Task: estimate the PET-OMat-S (machine-learned potential) result for the Pu-Ta-Rh compound Pu2TaRh9 (#164).
Answer: volume 16 Å³ per atom

Task: estimate the LDA result for the sodium aluminum selenide NaAlSe2 (#122).
Answer: volume 25 Å³ per atom
In the lab, NaAlSe2 (C2/c) shows a volume of 24.88 Å³/atom (diffraction).

Task: estimate the r2SCAN result for YScTa2O8 (C2).
Answer: volume 12 Å³ per atom

Q: What does r2SCAN give for the Mg-Zn-Al compound Mg2Zn3Al2 (#12)?
A: The volume is 17 Å³ per atom.

Task: estimate the r2SCAN result for CrIn2Se2S2 (Imma).
Answer: volume 24 Å³ per atom

Task: estimate the PBEsol result for the sodium copper silver arsenide Na10CuAgAs4 (#10).
Answer: volume 23 Å³ per atom

Task: estimate the vdW-DF-C09 result for Ga4SiGeTe2 (#82).
Answer: volume 27 Å³ per atom

Task: estimate the r2SCAN result for the indium iron iridium oxide InFe3Ir4O14 (#166) (remark: not the ground state; doubtful).
Answer: volume 11 Å³ per atom

Q: What does r2SCAN give for the potassium scandium fluoride K3ScF6 (#12)?
A: The volume is 17 Å³ per atom.

Q: What does PET-OMAD-S (machine-learned potential) give for RhPdGa (I4mm)?
A: The volume is 14 Å³ per atom.

Q: What does PBEsol give for In2GaTe2Se (#44)?
A: The volume is 26 Å³ per atom.

Q: What does PBEsol give for the Mg-Zr-Zn-Cd compound Mg4Zr4ZnCd (#65)?
A: The volume is 21 Å³ per atom.

Q: What does PBEsol give for Cs2PbCl2IBr (#42)?
A: The volume is 41 Å³ per atom.

Task: estimate the HSE06 result for ST12 silicon.
Answer: volume 18 Å³ per atom
Experiment gives Si (Fd-3m) a volume of 20.02 Å³/atom (diffraction).

Q: What does SevenNet-l3i5 (machine-learned potential) give for Mg5Zr4 (I4/mmm)?
A: The volume is 23 Å³ per atom.

Task: estimate the LDA result for HfCl2Br2 (#13).
Answer: volume 27 Å³ per atom

Q: What does r²SCAN+D3(BJ) give for TiSn2S2Te3Se (#8)?
A: The volume is 27 Å³ per atom.

Task: estimate the PBEsol result for Hf2Sn (I4/mcm).
Answer: volume 22 Å³ per atom

Q: What does PET-OMat-S (machine-learned potential) give for MgYPd2 (P4/mmm)?
A: The volume is 19 Å³ per atom.

Task: estimate the LDA result for the barium hafnium zirconium oxide Ba2HfZrO6 (#225).
Answer: volume 14 Å³ per atom

Q: What does LDA give for K2Li4SbAs (#25)?
A: The volume is 23 Å³ per atom.

Task: estimate the r2SCAN result for Na2LiPSe4 (#82).
Answer: volume 25 Å³ per atom

Task: estimate the PET-OMAD-S (machine-learned potential) result for the Zr-Ru-Li-Zn compound Zr6Ru2Li3Zn (#107).
Answer: volume 18 Å³ per atom

Task: estimate the r²SCAN+SOC result for the yttrium niobium nitride YNbN2 (#62).
Answer: volume 13 Å³ per atom

Q: What does r2SCAN give for KGdTe2 (R-3m)?
A: The volume is 36 Å³ per atom.
In experiments on it, the volume is 35.66 Å³/atom (diffraction).

Q: What does HSE06 give for SnGeC2 (#115)?
A: The volume is 14 Å³ per atom.

Task: estimate the PBEsol result for the La-Ni-Sn compound La3NiSn (#194).
Answer: volume 27 Å³ per atom

Q: What does r2SCAN give for SrSiS3 (#221)?
A: The volume is 20 Å³ per atom.

Task: estimate the PBEsol result for the zirconium titanium carbide Zr2Ti3C5 (#71).
Answer: volume 11 Å³ per atom

Task: estimate the PBEsol result for Pt3Sn4 (C2/m).
Answer: volume 21 Å³ per atom

Task: estimate the SevenNet-0 (machine-learned potential) result for Pb3Sn2Se2Te3 (#12).
Answer: volume 32 Å³ per atom

Task: estimate the HSE06 result for Cs2SeO3 (P-3m1).
Answer: volume 26 Å³ per atom